Q: What does r2SCAN+rVV10//rev-vdW-DF2 give for the (101) surface of Rh2Si (Pnma, No. 62) (outer planes as cut: Rh/Si/Rh/Rh at depths of 0.0/0.2/0.6/1.4 Å, axes: 5.5 × 3.9 × 7.4 Å) (remark: not checked against measurements)?
A: The work function is 4.48 eV.

Q: What does r2SCAN on r2SCAN+rVV10 geometries give for pristine Ag(111)?
A: The work function is 4.43 eV.

Task: estimate the RPBE result for Ru(0001) with 25% of its top-layer atoms replaced by Ni (remark: the added element's arrangement is assumed).
Answer: work function 4.73 eV

Q: What does PBEsol give for W(110) with Cu in a quarter of its top layer (remark: the added element's arrangement is assumed)?
A: The work function is 4.75 eV.

Q: What does r2SCAN+rVV10 give for Cu(100) with 25% of its top-layer atoms replaced by Zn (remark: the added element's arrangement is assumed)?
A: The work function is 4.55 eV.

Q: What does r2SCAN+rVV10//rev-vdW-DF2 give for the (110) surface of Ni2Si (Pnma, No. 62) (outer planes as cut: Si/Ni/Ni/Ni at depths of 0.0/0.1/0.5/0.8 Å, axes: 5.0 × 3.7 × 7.0 Å) (remark: not checked against measurements)?
A: The work function is 4.94 eV.
In experiments on Ni2Si (Pnma), the work function is 4.94 eV.

Q: What does RPBE//rev-vdW-DF2 give for the (201) surface of HfSi (Pnma, No. 62) (outer planes as cut: Si/HfSi/Hf/Hf at depths of 0.0/0.6/1.2/1.4 Å, axes: 6.9 × 3.8 × 5.2 Å) (remark: not checked against measurements)?
A: The work function is 4.26 eV.

Task: estimate the r2SCAN result for cleavage through a sheet of Si on Al sites in the (111) plane of Al (Fm-3m) (3.63 Si per nm² or 1 per 4 primitive cells of the plane, neutral cell, cut between atomic planes 2.30 Å apart, with Si on the relaxed surface after cleaving).
Answer: work function (of the face with Si) 4.11 eV

Q: What does optB88-vdW//rev-vdW-DF2 give for the (100) surface of AlPd (P213, No. 198) (outer planes as cut: AlPd/AlPd/Al/Pd at depths of 0.0/1.5/2.4/2.5 Å) (remark: not checked against measurements)?
A: The work function is 4.71 eV.

Task: estimate the r2SCAN+rVV10//rev-vdW-DF2 result for the (301) surface of Pt2Si (I4/mmm) (outer planes as cut: Si/Pt/Pt/Si at depths of 0.0/0.3/1.0/1.3 Å, axes: 4.0 × 4.0 × 6.0 Å) (remark: not checked against measurements).
Answer: work function 5.13 eV
In the lab, Pt2Si (I4/mmm) shows a work function of 5.17 eV (photoemission in ultrahigh vacuum).

Task: estimate the RPBE on rescaled PBEsol geometries result for the (501) surface of Ir (Fm-3m, No. 225) (off-cut from (100), not reconstructed) (remark: not checked against measurements).
Answer: work function 5.15 eV
As measured, Ir (fcc, Fm-3m) has a work function of 5.27 eV.

Task: estimate the optB88-vdW//rev-vdW-DF2 result for the (111) surface of TiSi2 (Fddd, No. 70) (outer planes as cut: Si/Si/Si/Ti at depths of 0.0/0.3/1.2/1.5 Å, axes: 4.8 × 8.3 × 8.5 Å) (remark: not checked against measurements).
Answer: work function 5.10 eV
As measured, TiSi2 (Fddd) has a work function of 4 eV (approximate mid-value of reported values).

Q: What does rev-vdW-DF2 give for the (211) surface of AlIr (Pm-3m, No. 221) (remark: not checked against measurements)?
A: The work function is 4.80 eV.

Q: What does RPBE give for a two-monolayer pseudomorphic Ru film on Rh(111) (remark: the added element's arrangement is assumed)?
A: The work function is 4.71 eV.

Q: What does RPBE//rev-vdW-DF2 give for the (111) surface of RhSi (Pnma, No. 62) (outer planes as cut: Si/Rh/Si2/Rh at depths of 0.0/0.2/0.3/0.4 Å, axes: 5.6 × 3.1 × 6.4 Å) (remark: not checked against measurements)?
A: The work function is 4.50 eV.

Q: What does RPBE//rev-vdW-DF2 give for the (111) surface of Mo3Si (Pm-3n, No. 223) (outer planes as cut: Mo3/Si/Mo3/Si at depths of 0.0/0.7/1.4/2.1 Å) (remark: not checked against measurements)?
A: The work function is 3.81 eV.

Q: What does rev-vdW-DF2 give for the (101) surface of PtSi (Pnma) (outer planes as cut: Si/Si/Si/Pt at depths of 0.0/0.8/1.5/1.6 Å, axes: 5.7 × 3.6 × 6.0 Å) (remark: not checked against measurements)?
A: The work function is 4.60 eV.
When PtSi (Pnma) is measured, the work function is 4.97 eV.

Task: estimate the RPBE//rev-vdW-DF2 result for the (101) surface of IrSi (Pnma, No. 62) (outer planes as cut: Si/Si/Si/Ir2 at depths of 0.0/1.0/1.5/1.7 Å, axes: 5.6 × 3.3 × 6.3 Å) (remark: not checked against measurements).
Answer: work function 4.86 eV
When IrSi (Pnma) is measured, the work function is 5.08 eV (photoemission in UHV).

Task: estimate the rev-vdW-DF2 result for the (10-12) surface of Al5W (P6322, No. 182) (outer planes as cut: Al2/AlW/Al2/Al2 at depths of 0.0/0.5/1.0/1.5 Å) (remark: not checked against measurements).
Answer: work function 4.54 eV

Q: What does RPBE on rescaled PBEsol geometries give for the (501) surface of TiN (Fm-3m) (unreconstructed, vicinal to (100)) (remark: not checked against measurements)?
A: The work function is 2.78 eV.
Experimentally, TiN (Fm-3m) has a work function of 4.5 eV.

Task: estimate the PBEsol result for cleavage through a sheet of Cd on Co sites in the (0001) plane of Co (P63/mmc) (4.78 Cd per nm² or 1 per 4 primitive cells of the plane, neutral cell, cut between atomic planes 1.98 Å apart, with Cd on the relaxed surface after cleaving).
Answer: work function (of the face with Cd) 4.55 eV

Task: estimate the RPBE//rev-vdW-DF2 result for the (10-10) surface of NbSi2 (P6422) (outer planes as cut: Si2/Nb/Si2/Si at depths of 0.0/0.7/1.3/2.0 Å) (remark: not checked against measurements).
Answer: work function 4.52 eV
As measured, NbSi2 (P6222) has a work function of 4.2 eV.

Q: What does rev-vdW-DF2 give for the (100) surface of ZrSi2 (Cmcm, No. 63) (axes: 3.7 × 14.8 × 3.7 Å) (remark: not checked against measurements)?
A: The work function is 4.56 eV.
When ZrSi2 (Cmcm) is measured, the work function is 3.9 eV.

Q: What does LDA on rescaled PBEsol geometries give for the (433) surface of Mo (Im-3m, No. 229) (off-cut from (211), not reconstructed) (remark: not checked against measurements)?
A: The work function is 4.23 eV.
Measurements on Mo (Im-3m) find a work function of 4.55 eV (zero-temperature intercept of linear fit in T).

Q: What does rev-vdW-DF2 give for the (101) surface of WSi2 (I4/mmm, No. 139) (outer planes as cut: Si/W/Si/Si at depths of 0.0/1.0/2.0/3.0 Å, axes: 3.2 × 3.2 × 7.9 Å) (remark: not checked against measurements)?
A: The work function is 5.18 eV.
As measured, WSi2 (I4/mmm) has a work function of 4.62 eV.

Q: What does r2SCAN+rVV10//rev-vdW-DF2 give for the (10-11) surface of Pd2Si (P-62m, No. 189) (outer planes as cut: Si/PdSi/Si/Pd at depths of 0.0/0.5/1.0/1.2 Å) (remark: not checked against measurements)?
A: The work function is 4.87 eV.
Measurements on Pd2Si (P-62m) find a work function of 5.1 eV.

Q: What does RPBE//rev-vdW-DF2 give for the (213) surface of TiAl3 (I4/mmm, No. 139) (outer planes as cut: Ti/Al/Al/Al at depths of 0.0/0.4/0.7/1.1 Å, axes: 3.8 × 3.8 × 8.6 Å) (remark: not checked against measurements)?
A: The work function is 3.58 eV.

Task: estimate the r2SCAN+rVV10 result for bare NiSi(010), in the setting Pnma, whose b is the shortest axis (in the lower form that is left once adsorbed NMe3 is removed) (remark: the thin slab distorts).
Answer: work function 4.69 eV

Task: estimate the RPBE//rev-vdW-DF2 result for the (110) surface of CuAl (C2/m) (outer planes as cut: Al/Al/Cu/Al at depths of 0.0/0.5/0.9/1.3 Å, axes: 12.1 × 4.1 × 6.9 Å) (remark: not checked against measurements).
Answer: work function 4.34 eV

Q: What does rev-vdW-DF2 give for the (211) surface of Mo3Al (Pm-3n) (outer planes as cut: Mo2/Al2Mo2/Mo2/Mo2 at depths of 0.0/0.5/1.0/2.0 Å) (remark: not checked against measurements)?
A: The work function is 4.49 eV.

Task: estimate the RPBE//rev-vdW-DF2 result for the (311) surface of NiSi2 (Fm-3m, No. 225) (outer planes as cut: Ni/Si/Si/Ni at depths of 0.0/0.4/1.2/1.6 Å) (remark: not checked against measurements).
Answer: work function 4.26 eV
When NiSi2 (Fm-3m) is measured, the work function is 5.03 eV.

Q: What does optB88-vdW//rev-vdW-DF2 give for the (102) surface of MoSi2 (I4/mmm, No. 139) (outer planes as cut: Si/Mo/Si/Si at depths of 0.0/0.4/0.9/1.2 Å, axes: 3.2 × 3.2 × 7.9 Å) (remark: not checked against measurements)?
A: The work function is 4.90 eV.
Experimentally, MoSi2 (I4/mmm) has a work function of 4.73 eV.